{"formula": "Ni2CuAl", "sg": "I4/mmm", "case": "+1% biaxial strain in the (001) plane, other dimensions held", "xc": "DFT (LDA)", "D(E) averaged from about 0.2 eV below to about 0.2 eV above E_F [states/eV per atom]": 0.314, "mean Fermi speed [10⁵ m/s]": 6.957, "E_strain [meV/atom]": 2.861, "direction-averaged in-plane stress σ_ip (positive for tension) [GPa]": 4.154}
{"formula": "CsCl-type GaCo", "case": "under an applied pressure of 3 GPa", "xc": "DFT (LDA)", "atomic volume [Å³/atom]": 11.1, "measured": "GaCo (Pm-3m) at ambient pressure: volume = 11.98 Å³/atom (diffraction)"}
{"formula": "MoBr6", "sg": "P-31m", "case": "at 1.5 GPa", "xc": "DFT (LDA)", "atomic volume [Å³/atom]": 24.8}
{"formula": "AgGaTe2", "sg": "I-42d", "case": "+3% biaxial strain in the (110) plane, other dimensions held", "xc": "DFT (r2SCAN)", "computed lowest direct bandgap [eV]": 0.574, "measured": "unstrained AgGaTe2 (chalcopyrite, I-42d): band gap = 1.32 eV (298 K, direct)"}
{"formula": "monoclinic TaBiBa2O6", "case": "uniaxial strain ∥ [001]: -2%", "xc": "DFT (r2SCAN)", "total (electronic + ionic) dielectric constant": 100.6}
{"formula": "MgBa3Ge2", "sg": "Pn-3m", "xc": "DFT (LDA)", "computed energy gap [eV]": 0.00}
{"formula": "Ag3SrSi2", "sg": "P6/mmm", "xc": "revTPSS", "E_form [eV atom⁻¹]": -0.08}
{"formula": "Cs2MgI2Cl2", "sg": "I4/mmm", "xc": "DFT (PBEsol)", "atomic volume [Å³/atom]": 35.8}
{"formula": "SnPbGe4", "sg": "Imm2", "xc": "DFT (PBEsol)", "E_form [eV atom⁻¹]": 0.13}
{"formula": "CdCuAgSiSe4", "sg": "I-4", "case": "constrained to the AgCuCdGeSe4 lattice", "xc": "hybrid DFT (HSE06)", "computed energy gap [eV]": 1.28}
{"formula": "Ru2Sc3Si", "sg": "P4/mmm", "case": "constrained to the Sc3Ru2Ga lattice", "xc": "HISS", "D(E) averaged from about 0.2 eV below to about 0.2 eV above E_F [states/eV per atom]": 0.330}
{"formula": "MgZn3Se2Te2", "sg": "P3m1", "case": "-1.2% biaxial strain in the (0001) plane", "xc": "r2SCAN+D3(BJ)", "computed energy gap [eV]": 1.29}